Simulation summary

crystal & symmetry & experimental value & method & cell volume per atom [Å³/atom] \\
\hline
Sr2NiRu3Ge4 & C222, no. 21 & - & HSEsol & 18.2 \\
InNbO4 & P2/c & volume = 11.96 Å³/atom (diffraction) & MACE-MPA-0 (machine-learned potential) & 12.6 \\
Mn10FeNiCo8 & I4/mmm, no. 139 & - & PET-OMat-S (machine-learned potential) & 11.7 \\
BaSrAg4Sn2S4Se4 & P2, no. 3 & - & DFT (r2SCAN) & 26.2 \\
BeZnHg3Te5 & Pm, no. 6 & - & PET-OMAD-S (machine-learned potential) & 30.6 \\
Ti2NiPtGe2 & P-4m2, no. 115 & - & hybrid DFT (HSE06) & 16.1 \\
TiNiSi-type MnCoGe & - & - & r2SCAN+rVV10 & 12.8 \\
Fe4Pt2Pd2GaSi2Ge & I4mm, no. 107 & - & DFT (r2SCAN) & 13.6 \\